First-principles data

CaHI (space group P4/nmm) was studied in r2SCAN+rVV10, where its volume equals 23.5 Å³ per atom. In experiments on it, the volume is 24.70 Å³/atom (diffraction).

Within r²SCAN, V$_{3}$Nb$_{2}$Si$_{3}$B (space group Cmcm) is found to have a net moment of 0.00 μB per atom.

Within r²SCAN, MnCuNaTe$_{2}$ (space group P6$_{3}$/mmc) is found to have an energy of formation of -0.60 eV per atom.

K2HgSnTe4 (space group I-42m) was studied in r²SCAN, where its volume equals 35.1 Å³ per atom.

AlGaFe (space group Fdd2) was studied in r²SCAN, where its largest atomic moment equals 1.89 μB, its magnetisation equals 0.00 T and its lead of parallel spins over the best other order equals -246 meV per magnetic atom.

Within G0W0 with the Bethe-Salpeter equation (from r2SCAN), Rb3MgH5 (space group I4/mcm) is found to have a theoretical optical gap by G0W0 and the Bethe-Salpeter equation of 4.99 eV, an energy of the lowest direct exciton by G0W0 and the Bethe-Salpeter equation of 5.02 eV and a theoretical binding energy of the exciton that the optical gap counts of 0.68 eV.

Within HSE, As1 Li2 Rb1 S4 (space group #121) is found to have a theoretical band gap of 2.98 eV.

Within r²SCAN, NaB$_{2}$H$_{8}$ (space group P-3m1) is found to have a volume of 9.0 Å³ per atom.